DFT results

GGA-PBEsol gives Pd2SrAsP3 (Imm2) (-1.6% biaxial strain in the (010) plane) a density of states N(E) averaged over approximately EF ± 0.2 eV of 0.178 states/eV per atom, a strain energy per atom of 6.105 meV/atom and an average in-plane normal stress (+ tensile, − compressive) of -3.272 GPa. r²SCAN predicts that RhCaN (P4_2/mmc) has an a of 3.733 Å, a cell parameter along the c axis of 7.000 Å, a ρ_calc of 5.344 g/cm3 and an average nearest-neighbor distance of 2.097 Å. r²SCAN predicts that Sn3SeTe2 (Immm) (on the lattice of Ge3SeTe2) has an average nearest-neighbor distance of 2.884 Å and an average nearest-neighbor distance at the 6-coordinate Sn site of 2.931 Å. MACE-MPA-0 (machine-learned potential) gives In2CuAgS4 (C2) a total energy with respect to the I-42m-ordered phase of 2.764 meV/atom. r2SCAN+rVV10 predicts that GeSb6S10 (R-3m) (at 1.5 GPa) has an a of 3.852 Å, a cell parameter along the c axis of 90.91 Å, a ρ_calc of 4.791 g/cm3, an average nearest-neighbor distance of 2.679 Å, a distance from germanium to the closest atom in its first coordination shell of 2.686 Å and a longest Ge–neighbour distance in the first coordination sphere of 2.686 Å. In experiments on unstrained Ni2V (Immm), the volume is 11.57 Å³/atom (diffraction). GGA-PBEsol predicts that Pt2Mo-type Ni2V (+1.2% biaxial strain in the (001) plane) has a mean atomic volume of 11.2 Å³/atom. r²SCAN gives TaCo2Ga (P4/mmm) a formation energy of -0.22 eV per atom. GGA-PBEsol predicts that Al2CoIr2FeSc2 (P-4m2) has a computed band gap of 0.00 eV. As measured, FeSi (phase not stated) has a saturation moment per atom of 0.1 μB (5 K, disordered alloy, per Fe atom, magnetisation measurements). TM gives iron monosilicide (P6/mmm) a total magnetic moment per atom of 0.61 μB per atom. HSE gives Ta2SrSb2O11 (Cm) a mean atomic volume of 15.5 Å³/atom. GGA-PBEsol predicts that Ga5InAsSb5 (P3m1) (+2.4% uniaxial strain along [0001]) has a mean atomic volume of 28.9 Å³/atom. SevenNet-l3i5 (machine-learned potential) gives Ni3RuY4 (I4/mmm) (I4/mmm order with 50% unlike pairs) a mean atomic volume of 19.7 Å³/atom. B3LYP gives CoTeCl (P21/m) a computed minimum direct band gap of 2.287 eV. r²SCAN gives Re4TaTi (F-43m) a formation energy of -0.18 eV per atom. r²SCAN predicts that Co4KRbTe4 (C2/m) (no spin) (remark: doubtful: it includes the strain energy of another functional's geometry) has an E − E(FM start) of 122.7 meV per Co atom. LAK predicts that thallium lead iodide (Cmcm) (+2.4% biaxial strain in the (001) plane) has a CBM effective mass of 0.41 m₀.